Q: What does HSE12s give for Rb3LaCl6 (#148)?
A: The calculated largest gap near E_F is 6.718 eV and the calculated energy separation between the highest filled and lowest empty states is 6.718 eV.

Q: What does HSE06 hybrid DFT give for a neutral Cd monovacancy in Mg4CdZnSe6 (#10) (supercell size: 48 atoms)?
A: The calculated largest gap near E_F is 1.504 eV and the calculated energy separation between the highest filled and lowest empty states is 0.000 eV.

Q: What does r2SCANh give for a Cd substitutional on Zn in Sr2ZnNSb (#11) (1 out of 8)?
A: The calculated largest gap near E_F is 1.179 eV and the calculated energy separation between the highest filled and lowest empty states is 1.179 eV.

Q: What does HSE06 hybrid DFT give for Ga8PAs4Sb3 (Cm)?
A: The calculated largest gap near E_F is 0.721 eV and the calculated energy separation between the highest filled and lowest empty states is 0.721 eV.

Task: estimate the HSE06 hybrid DFT result for an Ir substitutional on Al in delafossite CuAlO2 (#166) (1 out of 7).
Answer: calculated largest gap near E_F 3.165 eV and calculated energy separation between the highest filled and lowest empty states 3.165 eV

Q: What does HISS give for a Na substitutional on K in KAgCl3 (#15) (1 out of 6) (remark: doubtful: the cells may differ in a second way, such as a distortion that only some of them made, so their differences needn't come from the stated change)?
A: The calculated largest gap near E_F is 3.653 eV and the calculated energy separation between the highest filled and lowest empty states is 0.813 eV.

Task: estimate the DD-r2SCANH result for a neutral Cl monovacancy (site 2 of 2) in Cs2TaOCl5 (#107) (supercell size: 36 atoms).
Answer: calculated largest gap near E_F 3.530 eV, total spin moment per cell 1 μ_B and maximum atom-resolved spin moment 0.759 μ_B

Task: estimate the HSE06 hybrid DFT result for V substituting for S in BaMgS2O8 (R-3) (25% V).
Answer: calculated largest gap near E_F 3.828 eV, calculated energy separation between the highest filled and lowest empty states 0.000 eV, total spin moment per cell 1 μ_B and maximum atom-resolved spin moment 0.350 μ_B

Q: What does DD-r2SCANH give for monoclinic CaGe2O5?
A: The calculated largest gap near E_F is 6.130 eV and the calculated energy separation between the highest filled and lowest empty states is 6.130 eV.

Task: estimate the DD-r2SCANH result for Sn substituting for Sb in InAlPSb (Cc) (1 in 8) (remark: doubtful: a hybrid seldom loses a moment, so this one has probably kept a false state from its start).
Answer: calculated largest gap near E_F 1.294 eV, calculated energy separation between the highest filled and lowest empty states 0.000 eV, total spin moment per cell 0.000 μ_B and maximum atom-resolved spin moment 0.046 μ_B

Q: What does HSE06 hybrid DFT give for Bi2InS4Cl (#12)?
A: The calculated largest gap near E_F is 2.435 eV and the calculated energy separation between the highest filled and lowest empty states is 2.435 eV.

Task: estimate the HSE06 hybrid DFT result for Cd5Zn2Se7 (#160).
Answer: calculated largest gap near E_F 1.571 eV and calculated energy separation between the highest filled and lowest empty states 1.571 eV

Measurements on undoped CaSnO3 (R-3) find a band gap of 4.4 eV (powder, optical absorption).
Q: What does HSE06 hybrid DFT give for a P substitutional on Sn in CaSnO3 (#148) (1 out of 8)?
A: The calculated largest gap near E_F is 4.320 eV and the calculated energy separation between the highest filled and lowest empty states is 0.000 eV.

Q: What does HSE06 hybrid DFT give for a Sr substitutional on K (site 2 of 3) in RbK3Au2P2 (#6) (1 out of 12)?
A: The calculated largest gap near E_F is 1.386 eV and the calculated energy separation between the highest filled and lowest empty states is 0.000 eV.

When undoped MgWO4 (wolframite, P2/c) is measured, the band gap is 4.06 eV (direct, optical absorption).
Task: estimate the HSE06 hybrid DFT result for an Y substitutional on W in wolframite-type MgWO4 (1 out of 8).
Answer: calculated largest gap near E_F 2.225 eV, calculated energy separation between the highest filled and lowest empty states 1.851 eV, total spin moment per cell 3 μ_B and maximum atom-resolved spin moment 0.803 μ_B

Q: What does mBEEF give for a two-dimensional (2D) nanosheet of Zr3S2Se4?
A: The calculated largest gap near E_F is 1.117 eV and the calculated energy separation between the highest filled and lowest empty states is 1.117 eV.

Task: estimate the HSE06 hybrid DFT result for a C substitutional on S (site 3 of 6) in HP2-SiS2 (#14) (1 out of 24).
Answer: calculated largest gap near E_F 2.939 eV, calculated energy separation between the highest filled and lowest empty states 2.939 eV, total spin moment per cell 2 μ_B and maximum atom-resolved spin moment 1.015 μ_B

Task: estimate the HSE06 hybrid DFT result for Zn3BPO7 (Cm).
Answer: calculated largest gap near E_F 5.245 eV and calculated energy separation between the highest filled and lowest empty states 5.245 eV

Q: What does HSE06 hybrid DFT give for a neutral As-on-Ga antisite (site 4 of 4) in InGa4P4As (#160) (supercell size: 30 atoms)?
A: The calculated largest gap near E_F is 0.784 eV and the calculated energy separation between the highest filled and lowest empty states is 0.784 eV.

Q: What does r2SCAN meta-GGA give for La2PoH4 (R-3m)?
A: The calculated largest gap near E_F is 1.846 eV and the calculated energy separation between the highest filled and lowest empty states is 1.846 eV.

Q: What does GGA-PBEsol give for a neutral N monovacancy (next to 3 Si) in GeSi5N8 (#82) (supercell size: 28 atoms)?
A: The calculated largest gap near E_F is 1.175 eV and the calculated energy separation between the highest filled and lowest empty states is 0.000 eV.

Task: estimate the N12 result for a Ga substitutional on Fe in rhombohedral BiFeO3 (1 out of 8).
Answer: calculated largest gap near E_F 0.682 eV and calculated energy separation between the highest filled and lowest empty states 0.682 eV

Q: What does DD-r2SCANH give for SbSeCl (#11)?
A: The calculated largest gap near E_F is 1.604 eV and the calculated energy separation between the highest filled and lowest empty states is 1.604 eV.

Experiment gives CuGaO2 (R-3m) a band gap of 2.55 eV (powder, optical absorption).
Q: What does HSE12s give for delafossite CuGaO2?
A: The calculated largest gap near E_F is 2.706 eV and the calculated energy separation between the highest filled and lowest empty states is 2.706 eV.